Simulation summary

At the HSE06 level, a nanosheet of VSSe shows a largest spin moment on one atom of 1.154 μB.
Experimentally, H2MnO2 (P-3m1) has an ordered moment of 4.95 μB (for Mn, at a low temperature). At the LAK level, H2MnO2 (C2/m, no. 12) shows a largest spin moment on one atom of 4.556 μB.
According to PBE+U, Na5Mn7O16 (P2/m) has a largest spin moment on one atom of 4.000 μB.
According to PBE+U, the cesium potassium manganese fluoride CsK2Mn3F9 (P63/mmc, no. 194) has a largest spin moment on one atom of 4.660 μB.